When monoclinic TiCrNaS₄ (space group Cm) (at 10 GPa) is calculated with PBEsol+SOC, the magnetization M is 0.43 Bohr magnetons per atom. When rock-salt ZrN (space group Fm3̄m) (-0.8% biaxial strain in the (110) plane) is calculated with r2SCAN, the cell volume per atom is 11.9 A^3/atom. Experimentally, unstrained ZrN (Fm-3m) has a volume of 11.99 Å³/atom (diffraction). When Sn5Ge4Si3 (space group P3m1) is calculated with PBEsol, the Hill shear modulus is 29.06 GPa, the modulus of elasticity (Hill average) is 74.49 GPa, the elastic tensor component C11 is 94.02 GPa, the elastic tensor component C12 is 41.02 GPa, the elastic tensor component C13 is 30.49 GPa and the elastic tensor component C33 is 120.1 GPa. We ran PBEsol on Y2In2AlN5 (space group R-3m) and found that its lowest optical-branch frequency at the BZ center (negative for an imaginary mode) is 76.57 cm⁻¹, its mean high-frequency relative permittivity is 8.927, its n_avg (long-wavelength limit, mean over directions) is 2.988 and its birefringence Δn (n_e − n_o) is -0.057. When tetragonal Zn₂PdRu (space group P4/mmm) is calculated with PBEsol, the compression modulus is 190 GPa. When ZrSi3C4 (space group R3m) (on the lattice of TiSi3C4) is calculated with r2SCAN, the calculated bandgap energy is 1.33 eV. When orthorhombic ZnCaBaAs₂ (space group Cmc2₁) is calculated with SCAN, the calculated minimum direct band gap is 0.945 eV. We ran rev-vdW-DF2 on monoclinic AuCuTlRbI₄ (space group C2) and found that its compression modulus is 12 GPa.